DFT (LDA) run on orthorhombic SnGe₉ (Imm2, orthorhombic) finished: cell volume per atom = 23.7 Å^3/atom
DFT-PBE run on rhombohedral MoHfNa₂O₆ (R3, rhombohedral) (remark: doubtful: it includes the strain energy of another functional's geometry) finished: formation energy per atom = -2.38 eV/atom
DFT-PBEsol run on trigonal lanthanum scandate (P3m1, trigonal), at a pressure of 3 GPa finished: theoretical minimum direct energy gap = 3.850 eV [observed: LaScO3 (Pnma) at ambient pressure: band gap = 6.0 eV (onset of optical conductivity)]
DFT-PBEsol run on SnGeO4 (P21/c) finished: hole conductivity effective mass (directional harmonic mean) = 1.931 m₀
DFT-r2SCAN run on rhombohedral Ga₂InScO₆ (R3, rhombohedral), -0.75% (0001) biaxial strain (remark: doubtful) finished: hole conductivity effective mass (directional harmonic mean) = 1.911 m₀
MACE-MPA-0 (machine-learned potential) run on rhombohedral SnCu₂SiO₆ (R3, rhombohedral) finished: cell volume per atom = 10.9 Å^3/atom
DFT-PBE run on HfSnO4 (P21/m) finished: cell volume per atom = 12.0 Å^3/atom
DFT-PBE run on rhombohedral WNi₂CoO₆ (R3, rhombohedral), at a pressure of 6 GPa finished: total magnetic moment per atom = 0.30 μ_B/atom
DFT-r2SCAN run on orthorhombic Cu₅AgNiPt (Pmm2, orthorhombic), +1.5% uniaxial deformation along [001] finished: density of states N(E) averaged over approximately EF ± 0.2 eV = 0.404 states/eV per atom
LAK run on orthorhombic MoW₂Si₆ (Immm, orthorhombic) (remark: doubtful: it includes the strain energy of another functional's geometry) finished: formation energy per atom = -0.27 eV/atom
DFT-r2SCAN run on fluorite-type cobalt disilicide, +0.5% uniaxial deformation along [111] finished: cell volume per atom = 12.5 Å^3/atom [observed: unstrained CoSi2 (Fm-3m): volume = 12.87 Å³/atom (diffraction)]
DFT-PBEsol run on Cr3CoS4Br4, sheet, +1.2% uniaxial strain along a shortest lattice vector finished: lattice parameter a = 4.649 Å, cell length b = 6.881 Å, average nearest-neighbour interatomic distance = 2.347 Å, thickness excluding van der Waals radii = 5.550 Å, shortest Br nearest-neighbour distance = 2.404 Å, largest Br–ligand distance in the first coordination shell = 2.488 Å
DFT-PBE run on PbMo₆S₈ Chevrel phase finished: formation energy per atom = -0.69 eV/atom
DFT-PBE run on Mn2Ir4HgGe (R-3m), +3% biaxial strain in the (0001) plane, other dimensions held finished: total magnetic moment per atom = 1.03 μ_B/atom
vdW-DF run on hexagonal MoTiSe₂Te₂ (P6̄m2, hexagonal), -0.8% (0001) biaxial strain finished: density of states N(E) averaged over approximately EF ± 0.2 eV = 0.535 states/eV per atom
DFT-r2SCAN run on B2 ZnY (Pm3̄m, cubic) finished: cell volume per atom = 22.6 Å^3/atom [observed: volume = 22.56 Å³/atom (diffraction)]